Simulation summary

## cubic intermetallic Cs3Bi (space group Fm-3m)
HSE06 results
theoretical band gap: 0.7 eV
experimental value: band gap = 0.55 eV (β)

## tetragonal lithium manganese indium telluride LiMn2InTe4 (space group I-42m)
HSE06 results
theoretical band gap: 2.3 eV

## tetragonal Li5Cl4Br (space group I4/mmm)
PBEsol results
theoretical band gap: 5.7 eV

## cubic KBaTiNbO6 (space group F-43m)
HSE06 results
theoretical band gap: 3.0 eV

## Mn3Co3Sn2 (space group P-4m2)
RPBE results
theoretical band gap: 0.0 eV

## trigonal indium gallium aluminum antimonide In3Ga2AlSb6 (space group P3m1), ordering with P3m1 symmetry, 25% of pairs unlike
PBEsol results
theoretical band gap: 0.0 eV

## tetragonal LaPbAlTiO6 (space group P4/nmm)
SCAN results
theoretical band gap: 2.0 eV

## trigonal yttrium gallium aluminum nitride YGaAlN3 (space group P3m1)
GW (G0W0 from LDA) results
theoretical band gap: 2.7 eV

## cubic intermetallic Sc2AgSn (space group F-43m)
PBE results
theoretical band gap: 0.0 eV

## hexagonal TiReS2Te2 (space group P-6m2), same cell size and shape as TaReS2Te2
PBE+D3(BJ) results
theoretical band gap: 0.0 eV

## Mg8S7Se (space group P3m1)
LDA results
theoretical band gap: 2.4 eV

## monoclinic indium gallium aluminum antimonide InGa3Al2Sb6 (space group Cm)
PBEsol results
theoretical band gap: 0.0 eV

## rhombohedral manganese zirconium lead oxide Mn2ZrPbO6 (space group R3)
LDA results
theoretical band gap: 0.5 eV

## SiC (space group P63mc), -1% biaxial strain in the (0001) plane
HSE06@PBE results
theoretical band gap: 2.9 eV
experimental value: unstrained SiC (6H, P63mc): band gap = 2.9 eV (298 K)

## AgTaO3 (space group R-3c), +1.5% uniaxial strain along [1-100]
HSE06@PBE results
theoretical band gap: 3.8 eV

## In2GaP3 (space group Imm2)
r2SCAN results
theoretical band gap: 1.3 eV

## tetragonal indium aluminum sulfide In3AlS4 (space group I-42m)
mBJ results
theoretical band gap: 0.6 eV

## rhombohedral intermetallic RuCoNi2 (space group R-3m)
PBE results
theoretical band gap: 0.0 eV

## Ir3Co7 (space group P3m1), at 10 GPa
LDA results
theoretical band gap: 0.0 eV

## CdMg2Sb2 (space group P-3m1)
r2SCAN results
theoretical band gap: 0.0 eV

## tetragonal Hg5Te3S2 (space group I4/mmm)
LDA results
theoretical band gap: 0.0 eV

## double perovskite Sr2AlSbO6, +2.25% axial strain in the [110] direction
HSE06@PBE results
theoretical band gap: 3.5 eV

## YAl2 (space group Fd-3m), -1% biaxial strain in the (001) plane
r2SCAN results
theoretical band gap: 0.0 eV
experimental value: unstrained YAl2 (Fd-3m): band gap = 0 eV (a metal, no gap)

## beta-Si3N4, biaxially strained by -1% in the (10-10) plane
HSE06@PBE results
theoretical band gap: 6.0 eV
experimental value: unstrained Si3N4 (amorphous): band gap = 5.0 eV (stoichiometric)

## tetragonal strontium hafnium tantalum oxide Sr3Hf2TaO9 (space group P4/mmm)
SCAN results
theoretical band gap: 0.0 eV

## orthorhombic titanium tin oxide TiSn3O8 (space group Immm), -1.5% axial strain in the [100] direction
HSEsol results
theoretical band gap: 3.4 eV

## Sn2SeTe (space group P4/mmm)
WC results
theoretical band gap: 0.0 eV

## In6AlGaS8 (space group Amm2), -1.2% biaxial strain in the (010) plane
PBE results
theoretical band gap: 1.0 eV

## trigonal cadmium zinc telluride CdZnTe2 (space group P3m1), -1% axial strain in the [11-20] direction
PBE results
theoretical band gap: 0.6 eV

## orthorhombic Ge2N2O (space group Cmc2_1), biaxially strained by -2% in the (010) plane
revPBE+D3(BJ) results
theoretical band gap: 3.0 eV

## rhombohedral Na2HCl (space group R-3m), biaxially strained by +2% in the (0001) plane
PBE+D2 results
theoretical band gap: 4.1 eV

## tetragonal TaO2F (space group P4/mmm)
HSE06@PBE results
theoretical band gap: 3.4 eV
experimental value: TaO2F (Pm-3m): optical gap = 4.1 eV (powder, diffuse reflectance)